Formula & Symmetry & Case & Theory & Remark & Result & measured \\
\hline
TaVO4 & Pmn21 & on the lattice of TaNbO4 & PBEsol & - & density of states within about 0.4 eV of the Fermi level 0.358 states/eV per atom; spin polarisation near the Fermi level 65.37 % & - \\
monoclinic ZrNb2IrSi4 (zirconium niobium iridium silicide) & Pm, No. 6 & - & PET-OMAD-S (machine-learned potential) & - & volume 15.2 Å³/atom & - \\
wurtzite lithium bromide & - & - & PBEsol & - & lattice constant a 4.136 Å; lattice constant c 6.614 Å; density 2.944 g/cm³; mean distance to the nearest neighbour 2.514 Å & LiBr (cubic, Fm-3m): density 3.46 g/cm³ (298 K) \\
hexagonal NbWS4 (niobium tungsten sulfide) & P-6m2, No. 187 & +1.6% isotropic strain within the (0001) plane & GFN1-xTB (tight binding) & - & density of states within about 0.2 eV of the Fermi level 0.774 states/eV per atom; energy relative to the unstrained cell 5.298 meV/atom; mean in-plane stress, positive in tension 2.880 GPa & - \\
monoclinic ZrMoO5 (zirconium molybdenum oxide) & Pm, No. 6 & - & CHGNet 0.3.0+D3(BJ) (machine-learned potential) & - & volume 13.9 Å³/atom & - \\
tetragonal Sr2TiN2Br2 & I4/mmm, No. 139 & - & PBEsol & - & density 4.984 g/cm³; mean distance to the nearest neighbour 2.428 Å; lattice constant a 4.106 Å; lattice constant c 16.24 Å; mean distance from the Br site to its first shell of neighbours 2.813 Å & - \\
orthorhombic Mo3WS8 (molybdenum tungsten sulfide) & Imm2, No. 44 & +0.5% uniaxial deformation along [100] & GFN1-xTB (tight binding) & doubtful: it relaxed to a cell whose proportions differ from the given one's by over 8% & theoretical band gap 1.00 eV & - \\
cubic InS (indium(II) sulfide) & F-43m, No. 216 & - & SCAN & doubtful: it includes the strain energy of another functional's geometry & energy relative to the Pnnm structure 383.4 meV/atom & - \\
hexagonal TiReS4 (titanium rhenium sulfide) & P-6m2, No. 187 & fixed WReS4 cell & r²SCAN & - & density of states within about 0.2 eV of the Fermi level 0.542 states/eV per atom; spin polarisation near the Fermi level 63.05 %; largest spin moment on one atom 0.628 μB & - \\
cubic perovskite yttrium monoaluminate & Pm-3m, No. 221 & - & MACE-MPA-0 (machine-learned potential) & - & volume 10.2 Å³/atom & YAlO3 (P63/mmc): volume 12.34 Å³/atom (diffraction) \\
monoclinic SnGe3Si2N8 & Pm, No. 6 & +2.4% strain along [100], no Poisson relaxation & mBJ & doubtful & hole mass (harmonic mean over directions) 2.012 m_e & - \\
orthorhombic CdIn2Te4 (cadmium indium telluride) & Fmm2, No. 42 & - & PET-MAD-S 1.6 (machine-learned potential) & - & energy relative to the I-4 order 3.350 meV/atom & - \\